Ag2O3 (#43), +3% [001] uniaxial strain by DFT-HSE06 (remark: without LO-TO splitting) => highest zone-center phonon frequency 602 cm⁻¹
wurtzite GaN (#186) by WC (remark: without LO-TO splitting) => highest zone-center phonon frequency 678 cm⁻¹ [experiment: highest zone-centre phonon 692 cm⁻¹ (300 K, inelastic x-ray scattering)]
RuCuAl (P4/nmm) by DFT-PBEsol (remark: without LO-TO splitting) => highest zone-center phonon frequency 331 cm⁻¹
Zr2S (#194), -0.75% [0001] uniaxial strain by HSEsol (remark: without LO-TO splitting) => highest zone-center phonon frequency 345 cm⁻¹
K2TeCl4I2 (#139), 4.5 GPa by DFT-r2SCAN (remark: without LO-TO splitting) => highest zone-center phonon frequency 310 cm⁻¹
AgLaCs2I6 (#164) by DFT-HSE06 (remark: without LO-TO splitting) => highest zone-center phonon frequency 145 cm⁻¹
Ni4PtMn (#65), -0.75% [100] uniaxial strain by SevenNet-l3i5 (machine-learned potential) (remark: without LO-TO splitting) => highest zone-center phonon frequency 244 cm⁻¹
Ag3Hg2 (#12), cell parameters taken from Au2Ag3 by DFT-PBEsol (remark: without LO-TO splitting) => highest zone-center phonon frequency 165 cm⁻¹
Al2In6O (#225) by HSE03 (remark: without LO-TO splitting) => highest zone-center phonon frequency 177 cm⁻¹
C40 VSi2 by DFT-PBEsol (remark: without LO-TO splitting) => highest zone-center phonon frequency 427 cm⁻¹
PoAlGaTe4 (#82) by DFT-PBEsol (remark: without LO-TO splitting) => highest zone-center phonon frequency 316 cm⁻¹
InTlCuAgS4 (#82) by DFT-PBEsol (remark: without LO-TO splitting) => highest zone-center phonon frequency 313 cm⁻¹
CoAl5 (Pmmm) by DFT-HSE06 (remark: without LO-TO splitting) => highest zone-center phonon frequency 438 cm⁻¹
LiFeSn2O6 (R3) by rigid-ion Morse (force field) (remark: not the ground state; without LO-TO splitting) => highest zone-center phonon frequency 790 cm⁻¹
In2GaNaF6 (#166) by DFT-HSE06 (remark: without LO-TO splitting) => highest zone-center phonon frequency 515 cm⁻¹
Hf2CCd (R3m) by MACE-MPA-0 (machine-learned potential) (remark: without LO-TO splitting) => highest zone-center phonon frequency 424 cm⁻¹
AgTa3 (#223) by DFT-r2SCAN (remark: without LO-TO splitting) => highest zone-center phonon frequency 224 cm⁻¹
PdAuZrMg (#216) by EAM (force field) (remark: without LO-TO splitting) => highest zone-center phonon frequency 290 cm⁻¹
PbCuSr (#194) by DFT-HSE06 (remark: doubtful: it relaxed to a cell whose proportions differ from the given one's by over 8%; without LO-TO splitting) => highest zone-center phonon frequency 163 cm⁻¹
MgCN2 (#62), 1.5 GPa by DFT-PBEsol (remark: without LO-TO splitting) => highest zone-center phonon frequency 2155 cm⁻¹
Cu2TaMg (#225) by BEEF-vdW (remark: without LO-TO splitting) => highest zone-center phonon frequency 289 cm⁻¹
K2SiGeH6 (#6) by DFT-r2SCAN (remark: without LO-TO splitting) => highest zone-center phonon frequency 1947 cm⁻¹
PbMn (#198) by PET-OMat-S (machine-learned potential) (remark: without LO-TO splitting) => highest zone-center phonon frequency 150 cm⁻¹
CrMo3 (#71) by DFT-HSE06 (remark: without LO-TO splitting) => highest zone-center phonon frequency 313 cm⁻¹
CoPtIrTi (#47) by PET-OMat-S (machine-learned potential) (remark: without LO-TO splitting) => highest zone-center phonon frequency 239 cm⁻¹
CrHf2N3 (#71), (001) biaxial strain, ε = -0.75% by DFT-PBEsol (remark: without LO-TO splitting) => highest zone-center phonon frequency 647 cm⁻¹
LaPdSi (P-6m2) by DFT-r2SCAN (remark: without LO-TO splitting) => highest zone-center phonon frequency 298 cm⁻¹
Mg2GeTe4 (I-42m) by DFT-r2SCAN (remark: without LO-TO splitting) => highest zone-center phonon frequency 248 cm⁻¹
BaMgZnGa2 (I-4m2) by DFT-PBEsol (remark: without LO-TO splitting) => highest zone-center phonon frequency 235 cm⁻¹
NiPtCo2Mo2 (#123) by PET-OMat-S (machine-learned potential) (remark: without LO-TO splitting) => highest zone-center phonon frequency 248 cm⁻¹
SnCu2Sb (#166), cell parameters taken from Au2SnSb by DFT-r2SCAN (remark: without LO-TO splitting) => highest zone-center phonon frequency 101 cm⁻¹
MgTiPtPd (F-43m) by SOGGA11 (remark: without LO-TO splitting) => highest zone-center phonon frequency 287 cm⁻¹